Task: estimate the vdW-DF3-opt2 result for As4Te2S in R-3m, rhombohedral.
Answer: calculated VBM–CBM gap 0.00 eV

Task: estimate the r²SCAN result for CaCoZn3 in Pm-3m, cubic (at p = 15 GPa).
Answer: calculated VBM–CBM gap 0.00 eV

Task: estimate the r2SCAN0 result for K3Mg2F7 in I4/mmm, tetragonal (under biaxial strain of -1% in the (001) plane).
Answer: calculated VBM–CBM gap 10.37 eV

In the lab, In3PAs2 (alloy, F-43m) shows a band gap of 0.7 eV (0 K, transmission edge and photoluminescence).
Task: estimate the evGW0@r2SCAN result for In3PAs2 in I-4m2, tetragonal.
Answer: calculated VBM–CBM gap 0.60 eV

Task: estimate the DD-PBE0 result for NaZn2AlSe4 in I-42m, tetragonal.
Answer: calculated VBM–CBM gap 2.72 eV

Q: What does HSE06+D3 give for Zr3Pt2S7Se3 in P3m1?
A: The calculated VBM–CBM gap is 0.52 eV.

Q: What does vdW-DF-cx give for Ti2W2Co2NiPt in Cmmm, orthorhombic?
A: The calculated VBM–CBM gap is 0.00 eV.

Q: What does evGW0@r2SCAN give for wolframite-type ScTaO4 in P2/c (+1.2% uniaxial strain along [010])?
A: The calculated VBM–CBM gap is 6.40 eV.

Task: estimate the HSE result for cristobalite-type PNO in I2_12_12_1, orthorhombic.
Answer: calculated VBM–CBM gap 6.81 eV

Task: estimate the TM result for ScV2Si4 in I4/mmm, tetragonal (at p = 8 GPa).
Answer: calculated VBM–CBM gap 0.00 eV

Task: estimate the HSE result for WSeTe in P3m1, trigonal (cell parameters taken from PtSeTe).
Answer: calculated VBM–CBM gap 0.00 eV

Q: What does M05 give for Cs2UO2Cl4 in C2/m, monoclinic (under biaxial strain of +3% in the (010) plane)?
A: The calculated VBM–CBM gap is 5.05 eV.

Task: estimate the r2SCAN0 result for AgLiIn2Te4 in I-4, tetragonal.
Answer: calculated VBM–CBM gap 2.47 eV

Task: estimate the vdW-DF2 result for Cs2U2O7 in C2/m (+0.75% biaxial strain in the (001) plane).
Answer: calculated VBM–CBM gap 1.55 eV

Q: What does HISS give for Pt5Cu in P-6m2, hexagonal?
A: The calculated VBM–CBM gap is 0.00 eV.

Q: What does HSE12s give for MnIrP in P-62m, hexagonal?
A: The calculated VBM–CBM gap is 0.00 eV.

Task: estimate the r2SCAN+rVV10 result for ordered CdSe0.5Te0.5 in Amm2, orthorhombic.
Answer: calculated VBM–CBM gap 0.00 eV

Q: What does HSE give for CuInSbTe4 in Imma, orthorhombic?
A: The calculated VBM–CBM gap is 0.00 eV.

Q: What does HSEsol give for GdNiO2 in P4/mmm, tetragonal (at p = 8 GPa)?
A: The calculated VBM–CBM gap is 0.00 eV.

Q: What does GGA-PBEsol give for Sn2MgO3 in Pmn21 (-1% biaxial strain in the (001) plane)?
A: The calculated VBM–CBM gap is 0.99 eV.

Q: What does GW (G0W0@r2SCAN) give for Sr2In2Se5 in Ima2, orthorhombic?
A: The calculated VBM–CBM gap is 0.97 eV.

Q: What does PBEsol0 give for BeZn3TeS3 in Amm2, orthorhombic?
A: The calculated VBM–CBM gap is 3.01 eV.

Measurements on unstrained CdP2 (P43212) find a band gap of 2.06 eV (single crystal, 300 K).
Task: estimate the HSE12 result for CdP2 in Pna2_1, orthorhombic (under biaxial strain of -1% in the (100) plane).
Answer: calculated VBM–CBM gap 2.34 eV

Measurements on RbF (Fm-3m) find a band gap of 10.3 eV.
Q: What does HSE give for RbF in R3m, rhombohedral?
A: The calculated VBM–CBM gap is 7.40 eV.

Q: What does GW (G0W0@r2SCAN) give for Pb7SnS6Se2 in C2/m, monoclinic (under biaxial strain of -1.5% in the (100) plane)?
A: The calculated VBM–CBM gap is 0.24 eV.

Q: What does Hartree-Fock give for Cu2CdGeSe2Te2 in C2, monoclinic (under biaxial strain of -1.6% in the (010) plane)?
A: The calculated VBM–CBM gap is 6.87 eV.

Task: estimate the GGA-PBEsol result for SrNiCuSi in P63mc (+1.6% uniaxial strain along [11-20], other dimensions held).
Answer: calculated VBM–CBM gap 0.00 eV

Q: What does HSE06+D3(BJ) give for ZrTiTe4 in P2/m (+1% uniaxial strain along [001])?
A: The calculated VBM–CBM gap is 0.00 eV.

Q: What does HSE give for Zr2W3Cr in R-3m?
A: The calculated VBM–CBM gap is 0.00 eV.

Q: What does TASK give for SnAs4Se7 in P-3m1, trigonal (-1.2% uniaxial deformation along [11-20])?
A: The calculated VBM–CBM gap is 0.52 eV.

Q: What does HSE give for HfZrNi2Si4 in P4mm?
A: The calculated VBM–CBM gap is 0.00 eV.

Measurements on unstrained Ca3SiO (Imma) find a band gap of 0.87 eV (powder, diffuse reflectance).
Q: What does HSEsol give for Ca3SiO in Imma (-1% uniaxial strain along [100])?
A: The calculated VBM–CBM gap is 0.52 eV.